DFT results

| crystal | symmetry | system | theory | remark | result | observed |
|---|---|---|---|---|---|---|
| Al$_{6}$Zn$_{2}$Fe | P-62m, No. 189 | - | DFT-PBEsol | - | volume 15 Å³ per atom | - |
| Ni$_{3}$Fe$_{2}$Mn$_{2}$ | R3m, No. 160 | under an applied pressure of 5 GPa | DFT-PBEsol | - | volume 10 Å³ per atom | - |
| LiLuNiPb | F-43m | +1.5% biaxial strain in the (001) plane | DFT (r2SCAN) | - | volume 18 Å³ per atom | - |
| PbHgCu$_{2}$S$_{3}$Se | Cc, No. 9 | - | DFT (r2SCAN) | - | density 6.418 g/cm³; mean distance to the nearest neighbour 2.375 Å; lattice constant a 11.34 Å; lattice constant b 8.107 Å; lattice constant c 7.991 Å; β of the conventional cell 90.28 ° | - |
| Cr4CoNiB4 | Pmmm | +1% biaxial strain in the (100) plane | PBEsol+DMFT | - | largest lasting moment of a d shell in the paramagnet 0.244 μB; largest instantaneous moment of a d shell 1.942 μB; mass enhancement of the quasiparticles 1.315 | - |
| Sn$_{3}$Mg$_{4}$GeAs$_{8}$ | P1, No. 1 | ε_[001] = -1%, uniaxial | DFT (r2SCAN) | - | mean electron mass 0.10 electron masses | - |
| CaBF$_{5}$ | Pmn2$_{1}$, No. 31 | - | SevenNet-0 (machine-learned potential) | - | lowest optical phonon at the zone centre (negative if imaginary) -97.61 cm⁻¹ | - |
| OsRbCsO$_{4}$ | I-4, No. 82 | I-4 ordering, 78% unlike pairs | DFT (r2SCAN) | - | energy of formation -1.5 eV per atom | - |
| TaSr$_{2}$NO$_{3}$ | Immm, No. 71 | under an applied pressure of 8 GPa | DFT-PBEsol | doubtful | mean electron mass 0.22 electron masses | - |
| Hf$_{2}$Cr$_{2}$C$_{3}$ | R3m, No. 160 | +1% equibiaxial strain in (10-10) | DFT (r2SCAN) | - | energy relative to the unstrained cell 2.726 meV/atom; mean in-plane stress, positive in tension 3.827 GPa | - |
| C14H14N4O4 | P-1 | at 2 GPa | r2SCAN+D3(BJ) | doubtful | hole mass (harmonic mean over directions) 8.686 m_e | - |
| WTi2Si2C5 | R3m | at 5 GPa | DFT (r2SCAN) | - | density of states within about 0.2 eV of the Fermi level 0.320 states/eV per atom | - |
| CrLiO$_{2}$ | C2/m, No. 12 | - | DFT-PBEsol | - | volume 8 Å³ per atom | CrLiO2 (R-3m): volume 8.76 Å³/atom (diffraction) |
| Nb$_{2}$O$_{5}$ | C2/m, No. 12 | - | PET-OMAD-S (machine-learned potential) | doubtful: a label or description may not fit the structure that was computed | volume 18 Å³ per atom | Nb2O5 (C2/c): volume 11.91 Å³/atom (diffraction) |
| Pb$_{4}$CdTe$_{5}$ | I4/mmm, No. 139 | - | GFN1-xTB (tight binding) | - | volume 30 Å³ per atom | - |
| Ta7Ni | Im-3m | - | PET-OMat-S (machine-learned potential) | - | energy of formation 0.0 eV per atom | - |
| Ta7Ni6 | R-3m | - | HSE12s | - | density of states within about 0.4 eV of the Fermi level 0.651 states/eV per atom | - |
| K6Fe2O5 | Cm | +1.6% uniaxial strain along [001] | PBEsol+U | - | net moment 0.0 μB per atom | - |
| ZnPd$_{4}$Fe | P4/mmm, No. 123 | +2.4% [110]/[001] shear strain | DFT-PBEsol | not the ground state | density of states within about 0.4 eV of the Fermi level 0.740 states/eV per atom; largest spin moment on one atom 3.075 μB; energy relative to the unstrained cell 2.539 meV/atom; shear stress 2.426 GPa | - |
| ScN | P4$_{2}$/mnm, No. 136 | - | mTASK | - | calculated band gap 3.4 eV | ScN (Fm-3m): band gap 0.9 eV |
| Zn$_{2}$HgCd$_{2}$Te$_{5}$ | I-4m2, No. 119 | - | AM05 | - | energy of formation -0.3 eV per atom | - |
| V$_{5}$NbC$_{4}$ | P4/m, No. 83 | - | RPA@r2SCAN | - | energy of formation -0.3 eV per atom | - |
| Pt$_{5}$Au$_{6}$ | Immm, No. 71 | - | MACE-MPA-0 (machine-learned potential) | doubtful: it relaxed to a cell whose proportions differ from the given one's by over 8% | energy of formation 0.1 eV per atom | - |
| W$_{2}$S$_{3}$Se | P3m1, No. 156 | - | rev-vdW-DF2 | - | energy of formation -0.9 eV per atom | - |
| AgAu$_{2}$Sc$_{3}$ | P4/mmm, No. 123 | - | r2SCAN+rVV10 | - | density of states within about 0.2 eV of the Fermi level 0.641 states/eV per atom | - |
| Co2Pt2Cu3 | R3m | - | MACE-MPA-0 (machine-learned potential) | - | energy of formation 0.0 eV per atom | - |
| GaMg$_{3}$N$_{3}$ | P6$_{3}$/mmc, No. 194 | - | DFT-PBEsol | doubtful: the gap is so narrow that the bands may be inverted | hole mass (harmonic mean over directions) 0.630 m_e | - |
| Al$_{2}$In$_{3}$P$_{2}$Sb$_{3}$ | R3m, No. 160 | ε_[1-100] = +1.2%, uniaxial | DFT (r2SCAN) | - | mean transverse strain -0.300 % | - |
| In$_{3}$Co | P4$_{2}$/mnm, No. 136 | +1.6% equibiaxial strain in (100) | DFT (r2SCAN) | - | density of states within about 0.4 eV of the Fermi level 0.437 states/eV per atom; energy relative to the unstrained cell 4.649 meV/atom; mean in-plane stress, positive in tension 2.157 GPa | - |
| In$_{3}$B$_{2}$P$_{5}$ | P4/mmm, No. 123 | - | DFT (r2SCAN) | - | volume 17 Å³ per atom | - |
| Te$_{2}$AsPCl$_{2}$ | Cm, No. 8 | - | OFR2 | - | calculated smallest direct gap 0.809 eV | - |
| Zr$_{2}$Al$_{2}$TeSe | P4mm, No. 99 | +2% (110) biaxial strain, out-of-plane dimension fixed | DFT (r2SCAN) | - | density of states within about 0.2 eV of the Fermi level 0.658 states/eV per atom; energy relative to the unstrained cell 9.909 meV/atom; mean in-plane stress, positive in tension 3.344 GPa | - |